[PET-OMAD-S (machine-learned potential)] trigonal Mg₃P₂ (P-3m1, no. 164): VRH shear modulus G = 27.96 GPa, isotropic Young's modulus in the Voigt–Reuss–Hill (VRH) scheme = 72.90 GPa, elastic tensor component C11 = 113.4 GPa, elastic tensor component C12 = 52.68 GPa, elastic tensor component C13 = 33.74 GPa, elastic tensor component C33 = 96.10 GPa
[r2SCAN] monoclinic HfO₂ (P2₁/c, no. 14): VRH shear modulus G = 103.5 GPa, isotropic Young's modulus in the Voigt–Reuss–Hill (VRH) scheme = 266.0 GPa; vs measured: shear modulus = 109.2 GPa (powder, sonic resonance at room temperature), Young's modulus = 246 GPa (monoclinic, ceramic, 298 K)
[MEAM (force field)] hcp Li (P63/mmc): VRH shear modulus G = 5.31 GPa, isotropic Young's modulus in the Voigt–Reuss–Hill (VRH) scheme = 14.12 GPa, Poisson's ratio (Hill) = 0.329, polycrystalline P-wave velocity = 6.198 km s⁻¹, polycrystalline shear wave velocity = 3.130 km s⁻¹, Debye temperature derived from elastic moduli = 377.2 K; vs measured: Debye temperature = 355 K (hcp, calorimetric, low-temperature limit); Li (Im-3m): shear modulus = 4.24 GPa, Young's modulus = 11.8 GPa, transverse speed of sound = 2820 m/s, or 2.82 km/s (at 12 MHz); Li (bcc, Im-3m): Poisson's ratio = 0.36; Li (cubic, Im-3m): longitudinal speed of sound = 5.868 km/s (0 K)
[PET-OMAD-S (machine-learned potential)] orthorhombic Hg₂Cd₂SeSTe₂ (Pmm2, no. 25): VRH shear modulus G = 12.49 GPa, isotropic Young's modulus in the Voigt–Reuss–Hill (VRH) scheme = 34.39 GPa, Poisson's ratio (Hill) = 0.376, polycrystalline P-wave velocity = 3.052 km s⁻¹, polycrystalline shear wave velocity = 1.359 km s⁻¹, Debye temperature derived from elastic moduli = 146.2 K
[PET-OMAD-S (machine-learned potential)] cubic In₄Sb₃P (P-43m, no. 215): VRH shear modulus G = 19.75 GPa, isotropic Young's modulus in the Voigt–Reuss–Hill (VRH) scheme = 52.00 GPa, elastic tensor component C11 = 64.44 GPa, elastic tensor component C12 = 38.53 GPa, elastic tensor component C44 = 26.21 GPa
[SevenNet-l3i5 (machine-learned potential)] Co3Cu3Al2 (R-3m): VRH shear modulus G = 39.98 GPa, isotropic Young's modulus in the Voigt–Reuss–Hill (VRH) scheme = 111.6 GPa, elastic tensor component C11 = 299.7 GPa, elastic tensor component C12 = 145.6 GPa, elastic tensor component C13 = 98.41 GPa, elastic tensor component C33 = 316.6 GPa
[Stillinger-Weber (force field)] tetragonal Hg₅Se₂Te₃ (I-4m2, no. 119): VRH shear modulus G = 15.75 GPa, isotropic Young's modulus in the Voigt–Reuss–Hill (VRH) scheme = 42.37 GPa, elastic tensor component C11 = 68.43 GPa, elastic tensor component C12 = 30.60 GPa, elastic tensor component C13 = 37.93 GPa, elastic tensor component C33 = 61.31 GPa
[PET-OMat-S (machine-learned potential)] hexagonal NaLiBa₂As₂ (P-62m, no. 189): VRH shear modulus G = 14.41 GPa, isotropic Young's modulus in the Voigt–Reuss–Hill (VRH) scheme = 37.20 GPa, elastic tensor component C11 = 39.23 GPa, elastic tensor component C12 = 24.16 GPa, elastic tensor component C13 = 19.88 GPa, elastic tensor component C33 = 64.47 GPa
[PET-OMAD-S+D3(BJ) (machine-learned potential)] InSbSeTe2 (P21/m): VRH shear modulus G = 19.89 GPa, isotropic Young's modulus in the Voigt–Reuss–Hill (VRH) scheme = 52.45 GPa, Poisson's ratio (Hill) = 0.318, polycrystalline P-wave velocity = 3.277 km s⁻¹, polycrystalline shear wave velocity = 1.692 km s⁻¹, Debye temperature derived from elastic moduli = 187.4 K
[PET-OMat-S (machine-learned potential)] tetragonal TiWTe₈ (P422, no. 89): VRH shear modulus G = 17.79 GPa, isotropic Young's modulus in the Voigt–Reuss–Hill (VRH) scheme = 45.03 GPa, elastic tensor component C11 = 64.09 GPa, elastic tensor component C12 = 13.42 GPa, elastic tensor component C13 = 14.72 GPa, elastic tensor component C33 = 75.90 GPa
[PET-MAD-S 1.6 (machine-learned potential)] Na3AsS3 (R3c): VRH shear modulus G = 13.79 GPa, isotropic Young's modulus in the Voigt–Reuss–Hill (VRH) scheme = 34.95 GPa, elastic tensor component C11 = 51.86 GPa, elastic tensor component C12 = 23.11 GPa, elastic tensor component C13 = 14.97 GPa, elastic tensor component C33 = 28.60 GPa
[PET-OMat-S (machine-learned potential)] trigonal Ga₂Al₄SbAs₅ (P3m1, no. 156): VRH shear modulus G = 35.35 GPa, isotropic Young's modulus in the Voigt–Reuss–Hill (VRH) scheme = 88.77 GPa, elastic tensor component C11 = 109.9 GPa, elastic tensor component C12 = 38.83 GPa, elastic tensor component C13 = 29.86 GPa, elastic tensor component C33 = 127.7 GPa
[LDA] 3R graphite (C): VRH shear modulus G = 114.7 GPa, isotropic Young's modulus in the Voigt–Reuss–Hill (VRH) scheme = 278.5 GPa, elastic tensor component C11 = 1080 GPa, elastic tensor component C12 = 221.3 GPa, elastic tensor component C13 = -15.14 GPa, elastic tensor component C33 = 41.78 GPa; vs measured: C (Fd-3m): shear modulus = 535.7 GPa (295 K, Voigt-Reuss-Hill average of measured elastic constants); C (diamond, Fd-3m): Young's modulus = 1000 GPa (type IIa)
[PET-OMAD-S (machine-learned potential)] orthorhombic ZrTi₃Si₄ (Pmmm, no. 47): VRH shear modulus G = 41.14 GPa, isotropic Young's modulus in the Voigt–Reuss–Hill (VRH) scheme = 111.3 GPa
[PBE+D3(BJ)] trigonal HfSSe (P3m1, no. 156): VRH shear modulus G = 27.55 GPa, isotropic Young's modulus in the Voigt–Reuss–Hill (VRH) scheme = 66.71 GPa, elastic tensor component C11 = 133.3 GPa, elastic tensor component C12 = 25.66 GPa, elastic tensor component C13 = 8.72 GPa
[PBEsol] B1 LaAs: VRH shear modulus G = 42.33 GPa, isotropic Young's modulus in the Voigt–Reuss–Hill (VRH) scheme = 106.1 GPa, elastic tensor component C11 = 169.8 GPa, elastic tensor component C12 = 22.31 GPa, elastic tensor component C44 = 28.67 GPa
[PET-MAD-S 1.6 (machine-learned potential)] trigonal LiAlS₂ (P3m1, no. 156): VRH shear modulus G = 21.02 GPa, isotropic Young's modulus in the Voigt–Reuss–Hill (VRH) scheme = 54.29 GPa, elastic tensor component C11 = 91.86 GPa, elastic tensor component C12 = 38.52 GPa, elastic tensor component C13 = 20.01 GPa, elastic tensor component C33 = 62.74 GPa
[PBEsol] monoclinic WMoO₆ (P2₁/m, no. 11): VRH shear modulus G = 88.94 GPa, isotropic Young's modulus in the Voigt–Reuss–Hill (VRH) scheme = 224.0 GPa
[MACE-MPA-0+D3(BJ) (machine-learned potential)] delafossite AgTaN₂: VRH shear modulus G = 67.04 GPa, isotropic Young's modulus in the Voigt–Reuss–Hill (VRH) scheme = 178.3 GPa, elastic tensor component C11 = 322.2 GPa, elastic tensor component C12 = 122.8 GPa, elastic tensor component C13 = 92.99 GPa, elastic tensor component C33 = 315.0 GPa
[PET-OMat-S (machine-learned potential)] In3P2As (Imm2): VRH shear modulus G = 29.69 GPa, isotropic Young's modulus in the Voigt–Reuss–Hill (VRH) scheme = 75.29 GPa
[PET-MAD-S 1.6 (machine-learned potential)] tetragonal AgSrN (P4₂/mmc, no. 131): VRH shear modulus G = 38.18 GPa, isotropic Young's modulus in the Voigt–Reuss–Hill (VRH) scheme = 97.71 GPa, elastic tensor component C11 = 194.7 GPa, elastic tensor component C12 = 52.85 GPa, elastic tensor component C13 = 31.29 GPa, elastic tensor component C33 = 93.37 GPa
[PBEsol] hexagonal MoSn₂ (P6₂22, no. 180): VRH shear modulus G = 80.41 GPa, isotropic Young's modulus in the Voigt–Reuss–Hill (VRH) scheme = 202.1 GPa, elastic tensor component C11 = 240.8 GPa, elastic tensor component C12 = 71.98 GPa, elastic tensor component C13 = 87.17 GPa
[PET-OMat-S (machine-learned potential)] calcite-type InBO₃ (R-3c, no. 167): VRH shear modulus G = 69.93 GPa, isotropic Young's modulus in the Voigt–Reuss–Hill (VRH) scheme = 181.4 GPa, elastic tensor component C11 = 298.7 GPa, elastic tensor component C12 = 121.9 GPa, elastic tensor component C13 = 95.48 GPa, elastic tensor component C33 = 175.7 GPa
[PET-OMat-S (machine-learned potential)] tetragonal CoPtSi₂ (P4/mmm, no. 123) (remark: doubtful: it relaxed to a cell whose proportions differ from the given one's by over 8%): VRH shear modulus G = 13.00 GPa, isotropic Young's modulus in the Voigt–Reuss–Hill (VRH) scheme = 38.13 GPa, elastic tensor component C11 = 196.0 GPa, elastic tensor component C12 = 176.6 GPa, elastic tensor component C13 = 180.4 GPa, elastic tensor component C33 = 226.6 GPa
[SevenNet-0 (machine-learned potential)] rhombohedral In₅P₂As₃ (R3m, no. 160): VRH shear modulus G = 20.23 GPa, isotropic Young's modulus in the Voigt–Reuss–Hill (VRH) scheme = 53.08 GPa
[SevenNet-l3i5 (machine-learned potential)] cubic BaSrHfTiO₆ (F-43m, no. 216): VRH shear modulus G = 93.64 GPa, isotropic Young's modulus in the Voigt–Reuss–Hill (VRH) scheme = 235.6 GPa, elastic tensor component C11 = 296.2 GPa, elastic tensor component C12 = 95.33 GPa, elastic tensor component C44 = 89.37 GPa
[MACE-MPA-0 (machine-learned potential)] monoclinic Na₂InCrO₄ (C2/m, no. 12): VRH shear modulus G = 62.51 GPa, isotropic Young's modulus in the Voigt–Reuss–Hill (VRH) scheme = 154.7 GPa, Poisson's ratio (Hill) = 0.238, polycrystalline P-wave velocity = 6.141 km s⁻¹, polycrystalline shear wave velocity = 3.602 km s⁻¹, Debye temperature derived from elastic moduli = 520.4 K
[GFN1-xTB (tight binding)] hexagonal BP (P6₃/mmc, no. 194): VRH shear modulus G = 39.00 GPa, isotropic Young's modulus in the Voigt–Reuss–Hill (VRH) scheme = 100.0 GPa, elastic tensor component C11 = 414.4 GPa, elastic tensor component C12 = 159.8 GPa, elastic tensor component C13 = 2.48 GPa, elastic tensor component C33 = 23.37 GPa; vs measured: BP (F-43m): shear modulus = 136 GPa, Young's modulus = 362 GPa (polycrystal, nanoindentation)
[PBEsol] B2 HfCo (Pm-3m) (remark: not the ground state; doubtful): VRH shear modulus G = 47.84 GPa, isotropic Young's modulus in the Voigt–Reuss–Hill (VRH) scheme = 130.9 GPa, elastic tensor component C12 = 138.8 GPa, highest spin magnetic moment among all atomic sites = 0.443 μB, Poisson's ratio (Hill) = 0.368, polycrystalline P-wave velocity = 4.177 km s⁻¹
[MACE-MPA-0 (machine-learned potential)] orthorhombic Zr₂Mo₂InTe₈ (Imm2, no. 44): VRH shear modulus G = 21.94 GPa, isotropic Young's modulus in the Voigt–Reuss–Hill (VRH) scheme = 56.03 GPa
[MACE-MPA-0 (machine-learned potential)] tetragonal NaP (P4/mmm, no. 123): VRH shear modulus G = 21.89 GPa, isotropic Young's modulus in the Voigt–Reuss–Hill (VRH) scheme = 55.92 GPa, elastic tensor component C11 = 73.00 GPa, elastic tensor component C12 = 19.93 GPa, elastic tensor component C13 = 22.53 GPa, elastic tensor component C33 = 106.8 GPa
[MACE-MPA-0 (machine-learned potential)] trigonal TiSiC₂ (P3m1, no. 156): VRH shear modulus G = 75.85 GPa, isotropic Young's modulus in the Voigt–Reuss–Hill (VRH) scheme = 199.6 GPa, elastic tensor component C11 = 312.7 GPa, elastic tensor component C12 = 133.1 GPa, elastic tensor component C13 = 101.1 GPa, elastic tensor component C33 = 328.4 GPa